Compound & Symmetry & Method & E_f [eV atom⁻¹] & measured \\
\hline
orthorhombic magnesium tetraboride & Pnma & r²SCAN+rVV10 & -0.17 & formation enthalpy = -73.67 kJ/mol (calorimetry) \\
monoclinic KCaSiO3(OH) & P21 & r²SCAN+rVV10 & -2.65 & - \\
Ge2MoO6 & C2/c & r²SCAN+U & -1.85 & - \\
orthorhombic SrV2O5 & Pmmn & r2SCAN & -2.91 & - \\
tetragonal Sr3Cu2Sc2O5S2 & I4/mmm & r²SCANh & -2.69 & - \\
LiGeCl3 & R3c & r²SCAN+rVV10 & -1.40 & - \\
tetragonal lead zirconate titanate 50/50 & P4mm & r2SCAN & -2.63 & - \\
Ag2HgSnTe2S2 & C2 & r²SCAN+rVV10 & -0.21 & - \\
crednerite (CuMnO2) & - & r2SCAN & -1.52 & - \\
rhombohedral TlTmTe2 & R-3m & HSEsol & -1.18 & - \\
monoclinic BaMg2Cu2 & C2/m & r2SCAN & -0.05 & - \\
cubic Ti3Fe & Fm-3m & r2SCAN & -0.01 & - \\
hexagonal ScMn6Si6 & P6/mmm & r2SCAN & -0.43 & - \\
tetragonal MgCdZn2S4 & I-42m & r2SCAN & -1.09 & - \\
Cu11Mn13O32 & C2/m & r²SCAN+U & -1.50 & - \\
monoclinic indium pyrosilicate & C2/m & r²SCAN+rVV10 & -2.56 & - \\